Simulation summary

ordered Mg0.25Zn0.75Te (#215), +3% biaxial strain parallel to (110), zero out-of-plane strain by DD-RSH-CAM -> theoretical electronic band gap 2.32 eV [experiment: unstrained Mg0.25Zn0.75Te (alloy, F-43m): band gap = 2.4 eV (UV-vis-NIR transmittance)]
PtCo2NiGe2 (#25) by GGA-PBEsol -> density 11.26 g/cm^3, average nearest-neighbour interatomic distance 2.346 Å, mean Ni–neighbor distance (9 nearest neighbors) 2.464 Å, mean Co–neighbor distance (9 nearest neighbors) 2.544 Å
Mg3Cd3Se5Te (P3m1), -1.6% uniaxial strain along [0001] by MACE-MPA-0 (machine-learned potential) -> lowest zone-center optical phonon frequency (negative if imaginary) 23.54 1/cm
boron trichloride (#176), under 1 GPa by PBEsol+D3(BJ) (remark: without LO-TO splitting) -> highest phonon wavenumber at q = 0 (without LO–TO splitting) 930 1/cm
InAlTe3 (C2/m) by r2SCAN+D3(BJ) -> mean Te–neighbor distance (2 nearest neighbors) 2.706 Å
Sc2MnAgC (#123) by GGA-PBEsol -> E_f -0.36 eV atom⁻¹
Fe2Co (#227) by PBEsol+DMFT -> largest long-lived d-shell local moment in the paramagnetic state 1.383 μB, instantaneous d-shell moment (maximum over sites) 2.141 μB, quasiparticle mass enhancement 1/Z 3.330
ZrNi2Cu (#139) by GGA-PBEsol -> volume 13.1 A^3/atom
In4Al2P3Sb3 (#156) by MACE-MPA-0 (machine-learned potential) -> bulk modulus B0 54 GPa
TiRuNiZn (#47), at the lattice parameters of ScRuNiZn by optPBE-vdW -> net magnetic moment μ 0.00 μB/atom
Sc2InN3 (#71), +1.6% biaxial strain parallel to (010) by GGA-PBEsol -> E_strain 6.349 meV per atom, mean biaxial stress (tension positive) 5.441 GPa
ordered Ta0.25Nb0.75Mo (#25) by DFT-LDA -> N(E) within ~0.2 eV of EF 1.029 states/eV per atom
MgSnF6 (Fm-3m) by GGA-PBEsol -> bulk modulus B0 76 GPa
CdInGaSnAs4 (#82) by GGA-PBEsol -> bulk modulus B0 58 GPa
cubic BaNbO3 by TASK -> power reflection coefficient at 589 nm 77.95 %, n at 589 nm 0.122, absorption index k at 589 nm 0.979, n at 193 nm 2.366, absorption index k at 193 nm 1.291
In3GaAsPSb2 (Cm) by PET-OMat-S+D3(BJ) (machine-learned potential) -> G_Hill 24.74 GPa, aggregate Young's modulus Y (VRH) 63.70 GPa, max. Γ phonon freq. (computed cell) 328.3 1/cm, excess enthalpy over a mechanical mixture of Cm In3GaAs2Sb2 and Cm In3GaP2Sb2 -1.547 meV per atom, Poisson's ratio (Voigt–Reuss–Hill average) 0.287, empirical Vickers hardness estimate 3.736 GPa